Calculated properties

| formula | symmetry | case | experiment | theory | calculated Eg [eV] |
|---|---|---|---|---|---|
| cubic CaRbF3 | - | - | band gap = 10.9 eV | WC | 6.36 |
| Re3Ir (100) surface | I4/mmm | t_film = 7.7 Å | - | r2SCAN+rVV10 | 0.00 |
| akimotoite (MgSiO3) | R-3 | - | MgSiO3 (enstatite, Pbca): band gap = 8.8 eV (300 K, normal-incidence specular reflectance) | PBE | 5.81 |
| 3C-aluminium nitride | - | - | band gap = 5.34 eV (zincblende) | PBE0 | 5.26 |
| cadmium(II) telluride (CdTe) | - | (10-10)-oriented slab, t ≈ 12 Å, outermost Te atoms replaced with Se | - | LDA | 1.04 |
| Al5InP6 (010) surface | Cm | t_film = 11.7 Å | - | HSE06 | 1.91 |
| chalcopyrite zinc tin diphosphide (110) surface | I-42d | t_film = 4.0 Å | bulk ZnSnP2 (I-42d): band gap = 1.66 eV (298 K, direct) | HSE06@PBE | 1.84 |
| diantimony tritelluride (Sb2Te3) | R-3m | 2D form, 3 ML | bulk Sb2Te3 (layered quintuple-layer structure, R-3m): band gap = 0.2 eV (scanning tunneling spectroscopy) | LDA | 0.24 |
| Bi2OS2 | P4/nmm | - | band gap = 0.99 eV (tetragonal layered, CeOBiS2 type, powder, diffuse reflectance) | HSEsol | 1.17 |
| CoNiGeSi | Pmc2_1 | - | - | PBEsol | 0.00 |
| elemental silicon (Si) | Pm-3m | - | Si (phase not stated): band gap = 1.12 eV (indirect, intrinsic) | PBE | 0.00 |
| GeSb2SeTe3 | R3m | sheet, 2 layers | - | HSE06 | 0.15 |